{"compound": "AsP3", "space_group": "R3m, no. 160", "system": "-0.75% (0001) biaxial strain", "method": "r2SCAN+D3(BJ)", "V/N [Å³/atom]": 21.3}
{"compound": "Ti5WFe4", "space_group": "P4/mmm, no. 123", "system": "at p = 4 GPa", "method": "r2SCAN+SOC", "V/N [Å³/atom]": 13.1}
{"compound": "Na3LiO4", "space_group": "Amm2", "method": "DFT-PBEsol", "V/N [Å³/atom]": 13.8}
{"compound": "SiC2N4", "space_group": "Pn-3m, no. 224", "system": "+1.2% (111) biaxial strain", "method": "DFT-PBEsol", "V/N [Å³/atom]": 21.1}
{"compound": "SiH2Br2", "space_group": "C2/c, no. 15", "method": "PBEsol+D3(BJ)", "remark": "doubtful: it relaxed to a cell whose proportions differ from the given one's by over 8%", "V/N [Å³/atom]": 19.1}
{"compound": "CoPdZrSi2", "space_group": "F222", "method": "DFT-r2SCAN", "V/N [Å³/atom]": 14.5}
{"compound": "SrMnBi2", "space_group": "I-4m2, no. 119", "system": "at p = 6 GPa", "method": "r2SCAN+rVV10", "V/N [Å³/atom]": 26.4, "measured": "SrMnBi2 (I4/mmm) at ambient pressure: volume 30.32 Å³/atom (diffraction)"}
{"compound": "Cs2AuBi", "space_group": "Cmcm, no. 63", "method": "MACE-MPA-0 (machine-learned potential)", "V/N [Å³/atom]": 45.8}
{"compound": "TlRuCrO6", "space_group": "P-31c, no. 163", "method": "SevenNet-0 (machine-learned potential)", "V/N [Å³/atom]": 12.3}
{"compound": "B-tantalum pentoxide", "method": "TM", "V/N [Å³/atom]": 12.0, "measured": "Ta2O5 (Pmmm): volume 12.73 Å³/atom (diffraction)"}
{"compound": "SnMoS4", "space_group": "P2/m, no. 10", "method": "rVV10", "V/N [Å³/atom]": 21.5}
{"compound": "ordered Mg0.4Cd0.6S", "space_group": "I-4m2, no. 119", "method": "CHGNet 0.3.0 (machine-learned potential)", "V/N [Å³/atom]": 25.0}
{"compound": "Ca3Ti2O7", "space_group": "Imm2", "method": "DFT-PBEsol", "V/N [Å³/atom]": 12.0}
{"compound": "cadmium zirconate (CdZrO3)", "space_group": "R-3, no. 148", "method": "DFT-HSE06", "V/N [Å³/atom]": 13.3}
{"compound": "Zn3Bi2S2Cl8", "space_group": "C2/m, no. 12", "method": "rev-vdW-DF2", "V/N [Å³/atom]": 24.0}
{"compound": "ordered CuS0.5Te0.5", "space_group": "I-42d, no. 122", "method": "MACE-MPA-0 (machine-learned potential)", "V/N [Å³/atom]": 21.4}
{"compound": "BeCd3S4", "space_group": "I-42m, no. 121", "system": "-1% [110] uniaxial strain", "method": "PET-OMAD-S (machine-learned potential)", "V/N [Å³/atom]": 21.4}
{"compound": "PrMo2Si2C", "space_group": "P4/mmm, no. 123", "method": "MACE-MPA-0 (machine-learned potential)", "V/N [Å³/atom]": 16.4, "measured": "volume 16.01 Å³/atom (295 K, diffraction)"}
{"compound": "Ru3As", "space_group": "Pm-3n, no. 223", "method": "MS-PBEl", "V/N [Å³/atom]": 14.1}
{"compound": "ordered Zr0.375Ti0.625Si", "space_group": "Pm, no. 6", "method": "DFT-r2SCAN", "V/N [Å³/atom]": 15.9}
{"compound": "BaTaP2", "space_group": "R-3m, no. 166", "method": "PET-OMat-S (machine-learned potential)", "V/N [Å³/atom]": 22.6}
{"compound": "Hf3GaC", "space_group": "Pm-3m", "method": "DFT-HSE06", "V/N [Å³/atom]": 17.5}
{"compound": "Al2In2PAsSb2", "space_group": "Amm2, no. 38", "method": "MS1", "V/N [Å³/atom]": 28.1}
{"compound": "Ba3In2Ge4", "space_group": "C2/m, no. 12", "method": "DFT-PBEsol", "V/N [Å³/atom]": 28.2}
{"compound": "Cu10Au2In3Bi", "space_group": "Pmmm, no. 47", "method": "DFT-r2SCAN", "V/N [Å³/atom]": 15.2}
{"compound": "Li2Al2SeTe3", "space_group": "C2, no. 5", "method": "DFT-r2SCAN", "V/N [Å³/atom]": 28.2}
{"compound": "MoCr4Ga", "space_group": "F-43m, no. 216", "method": "DFT-r2SCAN", "V/N [Å³/atom]": 12.6}
{"compound": "Hg6S5Se", "space_group": "P31m", "method": "DFT-r2SCAN", "V/N [Å³/atom]": 26.8}
{"compound": "calcium indate (CaIn2O4)", "space_group": "I4/mmm, no. 139", "method": "DFT-PBEsol", "V/N [Å³/atom]": 13.0}
{"compound": "Au3Sb2", "space_group": "Ibam", "method": "DFT-HSE06", "V/N [Å³/atom]": 22.4}
{"compound": "BaYAgSe3", "space_group": "Cmcm, no. 63", "system": "+1% (001) biaxial strain", "method": "MACE-MPA-0 (machine-learned potential)", "V/N [Å³/atom]": 28.0, "measured": "unstrained BaYAgSe3 (Cmcm): volume 26.36 Å³/atom (diffraction)"}
{"compound": "Li2CAs2", "space_group": "I4/mmm", "method": "AM05", "V/N [Å³/atom]": 26.8}